At the LDA level, Ta₆C in P3̄1m, no. 162 shows a ΔH_f of 0.0 eV/atom. At the HSE level, CeRuAsO in P4/nmm, no. 129 (remark: doubtful) shows an average volume per atom of 18 Å^3/atom. At the GGA-PBEsol level, Li2PdAl in F-43m shows an average volume per atom of 14 Å^3/atom. In the lab, it shows a volume of 13.72 Å³/atom (diffraction). According to PET-OMat-S (machine-learned potential), Mg₂InBi₅ in I4/mmm, no. 139 (remark: doubtful: it relaxed to a cell whose proportions differ from the given one's by over 8%) has an average volume per atom of 29 Å^3/atom. At the GGA-PBEsol level, NaRhS₂ in R3̄m, no. 166 (remark: without LO-TO splitting) shows a highest phonon wavenumber at q = 0 (without LO–TO splitting) of 325 cm-1. At the rev-vdW-DF2 level, PbInN in P4/nmm, no. 129 shows a ΔH_f of 0.4 eV/atom. According to SCAN, MgScBi in P4/nmm, no. 129 has a density of states within about 0.2 eV of the Fermi energy of 0.792 states/eV per atom. According to rVV10, C₄Cl₃CoO₄Ge in R3, no. 146 (remark: doubtful) has a hole eff. mass (directional harmonic avg.) of 8.199 mₑ. At the HSE level, NaBrI₆ in R3̄m, no. 166 shows a CBM effective mass of 0.21 mₑ. According to TPSSh, antiperovskite Sr₃SnO ((001) in-plane biaxial strain of -1%) (remark: doubtful: the k-points may have missed a band edge, or a crossing of bands) has a computed E_gap of 0.2 eV. At the HSE level, In₂O₃ in C2/m, no. 12 (at 2 GPa) shows a computed E_gap of 2.1 eV. In the lab, In2O3 (cubic, Ia-3) at ambient pressure shows a band gap of 2.8 eV. At the vdW-DF2 level, CrS in P6₃/mmc, no. 194 (remark: not the ground state) shows a density of states within about 0.2 eV of the Fermi energy of 0.706 states/eV per atom, a spin polarisation of the electronic states near the Fermi level of 38.21 % and a maximum site-projected spin moment of 3.263 μ_B. In experiments on CrS (monoclinic, C2/c), the ordered moment is 3.4 μB (for Cr, neutron diffraction).